Computed values

Within DFT-PBE, Al1 N3 Sc1 Y1 (P3m1, No. 156) (keeping the YScGaN3 lattice) is found to have a calculated smallest direct gap of 1.593 eV. Within revPBE, Cd1 Hg1 Te2 (P-4m2, No. 115) (+2% strain along the [100] axis, no transverse cell relaxation) (remark: doubtful: so small a gap may close between the k-points) is found to have a calculated VBM–CBM gap of 0.02 eV. As1 Ga1 was studied in DFT (LDA), where its electron effective mass equals 0.02 m₀. In experiments on it, the electron mass is 0.067 m_e (bulk). Within GFN1-xTB (tight binding), gamma-CuBr (F-43m) is found to have a VRH Poisson's ratio of 0.394, a longitudinal acoustic velocity (polycrystalline average) of 3.703 km/s, a transverse elastic wave velocity in the polycrystal of 1.552 km/s and a Debye temperature ΘD from the average sound velocity of 179.9 K. In the lab, it shows a longitudinal speed of sound of 3.33 km/s (single crystal, low temperature, resonant Brillouin scattering) and a Debye temperature of 163 K (from elastic constants, from the elastic constants measured by Hanson et al.). Fe1 Ni1 Si2 (Pmn2_1, No. 31) (ε_biax = -1.5% in the (001) plane) was studied in PET-OMat-S (machine-learned potential), where its volume per atom equals 11.7 Å³ per atom. Ni was studied in DFT (LDA), where its magnetic moment equals 0.59 Bohr magnetons per atom. When it is measured, the saturation moment per atom is 0.604 μB (fcc). V3CrO8 (Cmmm) (+0.5% biaxial strain in the (001) plane) was studied in revPBE, where its DOS near EF (about ±0.4 eV) equals 0.408 states/eV per atom, its spin polarization P close to the Fermi level equals 84.17 % and its largest local magnetic moment (spin contribution) equals 2.424 Bohr magnetons. Within DFT-PBEsol, a freestanding sheet of Ge1 S2 (in-plane εxx = εyy = -0.8%) is found to have a strain-induced change in total energy of 1.320 meV per atom and an avg. in-plane σ2D (tension > 0) of -0.630 N/m. Within DFT-PBEsol, Mg4 O8 Sn1 Zr1 (F-43m, No. 216) is found to have a calculated smallest direct gap of 2.577 eV. Within r²SCAN+rVV10, Br2 Sn1 (Pnma, No. 62) (keeping the SnCl2 lattice) (remark: doubtful) is found to have a hole eff. mass (directional harmonic avg.) of 1.041 m₀. Within DFT-PBEsol, Al4PAs3 (R3m) is found to have a lowest zone-centre optic mode frequency (negative when imaginary) of 58.81 cm^-1, a mean electronic dielectric constant ε∞ of 9.222 and a n∞ (orientational average) of 3.037. Co2 Fe2 Mn1 Ni7 (Amm2, No. 38) (ε_biax = -1.2% in the (001) plane) was studied in DFT-PBEsol, where its unit-cell parameter a equals 3.497 Å, its b-axis length equals 4.844 Å, its c-axis length equals 14.83 Å, its mass density equals 9.195 g/cc, its mean nearest-neighbor separation equals 2.417 Å and its minimum distance from Fe to its nearest neighbors equals 2.422 Å.